Relaxed structures from a DFT study of I on Si's site in Si (Fd-3m)

They can include metastable forms and reference structures, such as a clean host or a free molecule. Learned potentials proposed many of the starting structures, and made any amorphous part.

A periodic cell (ISi53, net moment 1 μB), relaxed in DD-RSH-CAM with forces of up to 0.16 eV/Å left:
54
Lattice="8.1665 -8.1665 0 8.1665 0 8.1665 0 -8.1665 8.1665" pbc="T T T"
Si 4.762 -3.406 2.024
Si 7.199 -5.808 2.261
Si 2.348 -0.968 2.257
Si 8.839 -10.242 3.411
Si 6.095 -7.494 3.408
Si 3.403 -4.767 3.401
Si 7.505 -8.829 4.712
Si 10.2 -6.131 4.731
Si 4.759 -6.123 4.755
Si 2.044 -3.414 4.756
Si 7.48 -3.399 4.756
Si 4.764 -0.69 4.757
Si 8.815 -12.915 6.081
Si 6.138 -10.192 6.092
Si 11.56 -10.21 6.117
Si 3.419 -7.513 6.081
Si 8.848 -7.485 6.107
Si 6.126 -4.771 6.116
Si 2.23 -5.931 7.238
Si 7.312 -0.86 7.248
Si 7.488 -11.547 7.455
Si 4.783 -8.843 7.456
Si 10.208 -8.843 7.456
Si 7.491 -6.124 7.456
Si 12.922 -6.122 7.463
Si 4.756 -3.412 7.456
Si 10.211 -3.413 7.463
Si 6.087 -12.879 8.794
Si 3.453 -10.247 8.795
Si 8.847 -10.195 8.825
Si 14.269 -10.232 8.845
Si 6.137 -7.485 8.825
Si 11.562 -7.483 8.825
Si 8.851 -4.772 8.827
Si 11.579 -12.919 8.861
I 8.746 -15.758 9.074
Si 10.204 -11.555 10.179
Si 7.478 -8.854 10.182
Si 12.934 -8.833 10.172
Si 4.775 -6.13 10.179
Si 10.217 -6.117 10.183
Si 7.5 -3.402 10.173
Si 14.292 -12.922 11.545
Si 11.579 -10.204 11.544
Si 8.847 -7.486 11.529
Si 11.614 -15.632 11.585
Si 8.869 -12.881 11.586
Si 6.122 -10.211 11.561
Si 12.933 -11.565 12.909
Si 10.21 -8.841 12.877
Si 7.49 -6.125 12.877
Si 14.277 -15.623 14.243
Si 8.88 -10.222 14.243
Si 11.565 -12.935 14.267

A periodic cell (ISi53, charge -1), relaxed in DD-RSH-CAM:
54
Lattice="8.1665 -8.1665 0 8.1665 0 8.1665 0 -8.1665 8.1665" pbc="T T T"
Si 4.752 -3.407 2.029
Si 7.15 -5.795 2.281
Si 2.37 -1.021 2.282
Si 8.84 -10.263 3.442
Si 6.069 -7.492 3.442
Si 3.403 -4.764 3.42
Si 7.495 -8.839 4.74
Si 10.191 -6.141 4.693
Si 4.744 -6.12 4.804
Si 2.045 -3.42 4.801
Si 7.496 -3.377 4.776
Si 4.789 -0.668 4.783
Si 8.802 -12.942 6.118
Si 6.124 -10.207 6.108
Si 11.586 -10.201 6.135
Si 3.387 -7.531 6.119
Si 8.854 -7.478 6.114
Si 6.13 -4.744 6.135
Si 2.211 -5.951 7.324
Si 12.92 -6.152 7.439
Si 10.181 -3.418 7.435
Si 7.529 -0.653 7.424
Si 7.475 -11.555 7.481
Si 4.774 -8.858 7.481
Si 10.212 -8.845 7.469
Si 7.487 -6.119 7.468
Si 4.811 -3.351 7.505
Si 6.054 -12.901 8.788
Si 3.426 -10.279 8.784
Si 8.842 -10.194 8.844
Si 14.361 -10.141 8.824
Si 6.136 -7.49 8.841
Si 11.567 -7.481 8.843
Si 8.851 -4.766 8.843
Si 11.629 -12.868 8.852
I 9.149 -15.341 9.377
Si 10.202 -11.56 10.194
Si 7.474 -8.857 10.211
Si 12.943 -8.848 10.184
Si 4.771 -6.131 10.191
Si 10.21 -6.123 10.205
Si 7.486 -3.391 10.185
Si 11.624 -15.663 11.594
Si 8.838 -12.877 11.594
Si 14.297 -12.932 11.557
Si 6.11 -10.218 11.583
Si 11.569 -10.201 11.558
Si 8.844 -7.488 11.566
Si 12.921 -11.579 12.916
Si 10.189 -8.87 12.914
Si 7.464 -6.142 12.917
Si 14.318 -15.697 14.299
Si 11.544 -12.959 14.263
Si 8.804 -10.19 14.292

A periodic cell (ISi53, atomic moments summing to 0.4 μB), relaxed in r2SCAN with forces of up to 0.11 eV/Å left:
54
Lattice="8.1665 -8.1665 0 8.1665 0 8.1665 0 -8.1665 8.1665" pbc="T T T"
I 8.602 -7.722 0.959
Si 4.758 -3.411 2.047
Si 7.21 -5.817 2.288
Si 2.314 -0.943 2.261
Si 8.85 -10.258 3.445
Si 6.08 -7.482 3.442
Si 3.399 -4.771 3.425
Si 7.498 -8.834 4.731
Si 4.738 -6.135 4.79
Si 10.207 -6.128 4.76
Si 2.033 -3.434 4.79
Si 7.474 -3.409 4.778
Si 4.754 -0.694 4.777
Si 8.822 -12.938 6.125
Si 6.138 -10.192 6.118
Si 11.555 -10.222 6.142
Si 3.396 -7.508 6.125
Si 8.846 -7.489 6.127
Si 6.115 -4.777 6.141
Si 7.244 -0.931 7.217
Si 2.172 -5.988 7.32
Si 7.488 -11.555 7.479
Si 4.773 -8.844 7.48
Si 10.205 -8.846 7.484
Si 7.486 -6.129 7.483
Si 12.928 -6.12 7.489
Si 4.733 -3.435 7.492
Si 10.216 -3.41 7.489
Si 6.095 -12.882 8.829
Si 3.449 -10.241 8.831
Si 11.567 -7.484 8.849
Si 8.851 -4.771 8.849
Si 11.554 -12.943 8.88
Si 14.239 -10.26 8.857
Si 8.846 -10.204 8.854
Si 6.129 -7.49 8.852
Si 10.205 -11.562 10.21
Si 7.477 -8.857 10.208
Si 12.934 -8.837 10.198
Si 4.768 -6.13 10.207
Si 10.213 -6.122 10.206
Si 7.495 -3.401 10.196
Si 11.605 -15.641 11.605
Si 8.867 -12.888 11.612
Si 14.294 -12.925 11.569
Si 6.119 -10.215 11.582
Si 11.579 -10.206 11.57
Si 8.848 -7.492 11.558
Si 12.936 -11.564 12.932
Si 10.21 -8.849 12.909
Si 7.487 -6.128 12.905
Si 14.267 -15.632 14.26
Si 11.574 -12.931 14.297
Si 8.875 -10.237 14.261
